First-principles data

Compound & Space group & Case & Method & Result & experimental value \\
\hline
CoBi$_{3}$ & P2/c & double counting: fixed, bands: r2scan, kelvin: 600 & r²SCAN+DMFT at 600 K with a fixed double counting, paramagnetic & PM-state E$_{gap}$ (DMFT) 0.0 eV; maximum single-axis long-lived local moment of the paramagnetic phase from DMFT 1.08 μB; largest equal-time local moment ⟨m_z²⟩^(1/2) from dynamical mean-field theory (DMFT) 1.66 μB & CoBi3 (Pnma): band gap 0 eV (a metal, no gap) \\
Hf3V2C2 & I4/mmm & double counting: fixed, bands: pbesol, kelvin: 300 & PBEsol+DMFT at 300 K with a fixed double counting, paramagnetic & PM-state E$_{gap}$ (DMFT) 0.0 eV; DFT+DMFT mass enhancement factor 1.64; γ$_{DMFT}$ per f.u. 32.4 mJ/(mol K²); maximum single-axis long-lived local moment of the paramagnetic phase from DMFT 0.55 μB; largest equal-time local moment ⟨m_z²⟩^(1/2) from dynamical mean-field theory (DMFT) 2.04 μB & - \\
Nb$_{2}$FeC & P6$_{3}$/mmc & double counting: fixed, bands: pbesol, kelvin: 600 & PBEsol+DMFT at 600 K with a fixed double counting, paramagnetic & PM-state E$_{gap}$ (DMFT) 0.0 eV; DFT+DMFT mass enhancement factor 2.30; γ$_{DMFT}$ per f.u. 21.2 mJ/(mol K²); maximum single-axis long-lived local moment of the paramagnetic phase from DMFT 1.39 μB; largest equal-time local moment ⟨m_z²⟩^(1/2) from dynamical mean-field theory (DMFT) 2.23 μB & - \\
BaMoO$_{3}$ & P6$_{3}$/mmc & double counting: following, bands: r2scan, kelvin: 600 & r²SCAN+DMFT at 600 K, paramagnetic & PM-state E$_{gap}$ (DMFT) 0.0 eV; maximum single-axis long-lived local moment of the paramagnetic phase from DMFT 0.92 μB; largest equal-time local moment ⟨m_z²⟩^(1/2) from dynamical mean-field theory (DMFT) 1.83 μB & - \\